Crystal & Symmetry & System & Theory & Remark & Result & experiment \\
\hline
W$_{2}$Zn$_{2}$SrBa$_{3}$O$_{12}$ & R3m, rhombohedral & - & evGW0 & - & calculated VBM–CBM gap 5.04 eV & - \\
Fe5Ga3 & I4/mmm & j: 0.68, double counting: fixed, bands: r2scan, kelvin: 600 & r2SCAN+DMFT at 600 K with J = 0.68 eV and a fixed double counting & - & sensitivity of the electrical resistivity to a factor-of-ten decrease in the assumed scattering rate 18 %; thermoelectric power factor S²σ of the paramagnetic phase at 600 K from DMFT 1.4 μW/(cm K²); electronic contribution to the thermal conductivity of the paramagnetic phase at 600 K (DMFT) 11.5 W m-1 K-1 & - \\
B3 BeS & - & - & an optimally tuned hybrid (PBE-based) & - & calculated smallest vertical gap minus fundamental gap at the optimally tuned hybrid level 2.78 eV; optimally tuned short-range exact-exchange fraction 36.2 %; spread of the Wannier function used for tuning 1.84 Å² & - \\
CoBe$_{2}$ intermetallic & Fd$\bar{3}$m, cubic & - & DFT (r2SCAN) & - & maximum magnetic moment on an individual atom 1.62 μB; net magnetization 0.70 T; absolute value of the spin polarization at E$_{F}$ 60 %; magnetic energy difference ΔE = E$_{other}$ − E$_{FM}$ (lowest-energy other order) 11 meV per magnetic atom & - \\
ScAs$_{5}$O$_{14}$ & P2$_{1}$/c, monoclinic & without spin polarization & DFT (r2SCAN) & - & density ρ 3.92 g/cm^3; cohesive energy per atom 4.41 eV atom⁻¹ & - \\
Ta$_{3}$B$_{2}$ (tantalum boride) & P4/mbm, tetragonal & - & Eliashberg theory (on r2SCAN's linear response, with PBEsol's spin-orbit correction) & - & r2SCAN electronic specific heat coefficient γ, including any spin-orbit correction 3.67 mJ/(mol K²); anisotropic Eliashberg Tc with the r2SCAN functional (incl. SOC correction, if any) 0.0 K; r2SCAN electron-phonon coupling constant λ including any spin-orbit correction 0.20; r2SCAN superconducting transition temperature from isotropic Eliashberg theory including any spin-orbit correction 0.0 K; λ$_{ep}$⟨(ħω)²⟩ 282 meV²; logarithmic average phonon frequency ω$_{log}$ in r2SCAN, including any spin-orbit correction 26.7 meV & - \\
Rb$_{3}$FeO$_{3}$ (rubidium iron oxide) & C2/m, monoclinic & - & r2SCAN+U & - & maximum magnetic moment on an individual atom 3.66 μB; net magnetization 0.00 T; magnetic energy difference ΔE = E$_{other}$ − E$_{FM}$ (lowest-energy other order) -45 meV per magnetic atom & - \\
Sc$_{2}$Pd$_{3}$Ga intermetallic & P$\bar{3}$m1, trigonal & - & DFT (r2SCAN) & - & mean atomic volume 16.6 A^3/atom & - \\
Ni$_{2}$LaGeAs & P4/nmm, tetragonal & - & DFT (r2SCAN) & - & electrical resistivity of a square nanowire 8 nm wide at room temperature (r2SCAN, with any SOC correction) 36.9 μΩ·cm; Drude momentum relaxation time of electrons at room temperature in r2SCAN, with any spin-orbit coupling correction included 9.9 fs; electrical resistivity due to phonon scattering at 77 K in the Ziman approximation, using r2SCAN with any correction for spin-orbit interaction 4.64 μΩ·cm; r2SCAN plasma frequency 4.41 eV; r2SCAN phonon-limited temperature coefficient of resistivity α at room temperature with any correction for spin-orbit coupling 0.353 % per K; resistivity anisotropy ρ$_{max}$/ρ$_{min}$ (r2SCAN, with any spin-orbit correction) 1.44 & - \\
(110) Tm$_{2}$TeO$_{6}$ surface & P4$_{2}$/mnm, tetragonal & - & DFT (r2SCAN) & 4f levels left out & E$_{vac}$ − E$_{VBM}$ 6.70 eV & - \\
La$_{2}$Pd$_{6}$Sb (lanthanum palladium antimonide) & Fm$\bar{3}$m, cubic & - & DFT (r2SCAN) & - & mean atomic volume 20.6 A^3/atom & - \\
(21$\bar{3}$1) beta-Nb$_{2}$C surface & - & - & DFT (r2SCAN) & - & surface formation energy 2.99 J/m² & - \\
PbTi2O5 & C2 & gap: own & r2SCAN, with independent particles & - & largest principal static electronic refractive index n(0) 2.51; single-oscillator energy E$_{0}$ 5.8 eV & - \\
Sr$_{3}$SiO$_{5}$ & I4/mcm, tetragonal & - & r2SCAN0 & - & formation energy per atom -3.24 eV atom⁻¹ & - \\
FeIrO$_{4}$ (iron iridium oxide) & I4$_{1}$md, tetragonal & double counting: following, kelvin: 600 & PBEsol+DMFT at 600 K & - & magnetic-ion share of the DMFT DOS at the gap edge where that share is smaller (0 if gapless or if a wide band sets the gap) 0.00 % & - \\
CdZn3S4 & P-43m & - & HSE06+D3 & - & calculated min. direct gap 3.04 eV; density ρ 4.43 g/cm^3; signed distance to the hull of all other phases (positive above) 15 meV atom⁻¹ & Cd0.25Zn0.75S (alloy, P63mc): band gap 3.2 eV (film, optical absorption) \\
Ba$_{3}$GaO$_{5}$ (barium gallium oxide) & Pnma, orthorhombic & - & hybrid DFT (HSE06) & - & calculated VBM–CBM gap 0.00 eV & - \\
SbSe$_{2}$ & C2/m, monoclinic & - & DFT (r2SCAN) & - & electron effective mass m* 0.32 m_0 & - \\
ordered GaSb$_{0.25}$As$_{0.75}$ & P$\bar{4}$3m, cubic & - & r2SCAN+rVV10 & - & compression modulus 69 GPa & - \\
Ba$_{8}$Pt$_{3}$Ag intermetallic & R$\bar{3}$m, rhombohedral & - & rev-vdW-DF2 & - & density ρ 5.53 g/cm^3; signed distance to the hull of all other phases (positive above) 21 meV atom⁻¹; density of states at the Fermi energy 0.77 per eV per atom & - \\
Kurrol's salt (NaPO$_{3}$) & P2$_{1}$/c, monoclinic & - & DFT (r2SCAN) & - & κ$_{L}$ along the highest-κ direction at room temperature (r2SCAN, BTE) 1.69 W m-1 K-1 & - \\
LiBS$_{2}$ & I$\bar{4}$2d, tetragonal & bands: hse06, direction: fastest, kelvin: 300, field: 100, length: 50, alpha: 0.34 & ensemble Monte Carlo (on r2SCAN's valleys corrected by HSE06, with an input set by hand) & with an input chosen by hand & average electron velocity over the first 50 nm at 100 kV/cm 1.40 10⁷ cm/s; Monte Carlo electron mobility along the field 370 cm²/Vs & - \\
Ca$_{2}$Pd$_{3}$ intermetallic & R$\bar{3}$m, rhombohedral & - & r2SCAN+rVV10 & - & compression modulus 77 GPa & - \\
tetragonal WSrO$_{4}$ & - & temperature: 900, carriers: electrons, doping: 19 & r2SCAN+U & - & electron mobility μ$_{e}$ at 900 K along the second-highest-mobility axis (AMSET) 0.0 cm²/Vs; relative contribution of polar optical phonons to electron scattering in the pure crystal at 900 K 98 %; polar optical phonon scattering rate of electrons in the pure crystal at 900 K 1307.2 per ps; electron drift mobility μ computed using AMSET at a carrier density of 10¹⁹ cm⁻³ and 900 K 0.0 cm²/Vs; σ (AMSET, n$_{e}$ = 10¹⁹ cm⁻³, T = 900 K) 0.00 S/cm; maximum n-type power factor along the best axis at 900 K (AMSET) 1.4 μW/(cm K²) & - \\